compound & symmetry & system & functional & remark & highest optical phonon frequency at Γ [cm⁻¹] & lab value \\
\hline
trigonal ScGaBN$_3$ & P$\bar{3}$m1, No. 164 & - & PET-OMat-S (machine-learned potential) & without LO-TO splitting & 934 & - \\
MgO & - & pressure: 20 GPa & r2SCAN & without LO-TO splitting & 493 & MgO (rocksalt, Fm-3m) at ambient pressure: highest zone-centre phonon = 396.5 cm⁻¹ (single crystal, 295 K, infrared reflectance) \\
rhombohedral Hf$_2$SiN$_4$ & R3m, No. 160 & - & SevenNet-0 (machine-learned potential) & doubtful: it relaxed to a cell whose proportions differ from the given one's by over 8%; without LO-TO splitting & 855 & - \\
hcp Au & - & -0.5% equibiaxial strain in (11$\bar{2}$0) & PBE & without LO-TO splitting & 133 & - \\
tetragonal ThCu$_2$Ge$_2$ & I4/mmm, No. 139 & - & PET-OMat-S (machine-learned potential) & without LO-TO splitting & 240 & - \\
TiCrC2 & R-3m & -3.6% uniaxial strain along [0001], other dimensions held & PBEsol & without LO-TO splitting & 761 & - \\
Ga2AlNAs2 & Cm & - & PET-OMat-S (machine-learned potential) & without LO-TO splitting & 646 & - \\
InGaN2 & P-4m2 & -3% biaxial strain in the (001) plane, other dimensions held & PBEsol & without LO-TO splitting & 671 & - \\
wurtzite HgTe & - & - & PBE & without LO-TO splitting & 124 & HgTe (zinc blende, F-43m): highest zone-centre phonon = 116 cm⁻¹ (film, 1.5 K, resonant Raman scattering) \\
rhombohedral Hf$_3$Ge$_3$N$_8$ & R3, No. 146 & - & PET-OMAD-S (machine-learned potential) & without LO-TO splitting & 826 & - \\
hexagonal Sm & P6$_3$/mmc, No. 194 & - & PET-OMat-S (machine-learned potential) & without LO-TO splitting & 60 & - \\
ordered AlTe$_{0.5}$Se$_{0.5}$ & - & two-dimensional structure & PET-MAD-S 1.6 (machine-learned potential) & without LO-TO splitting & 431 & - \\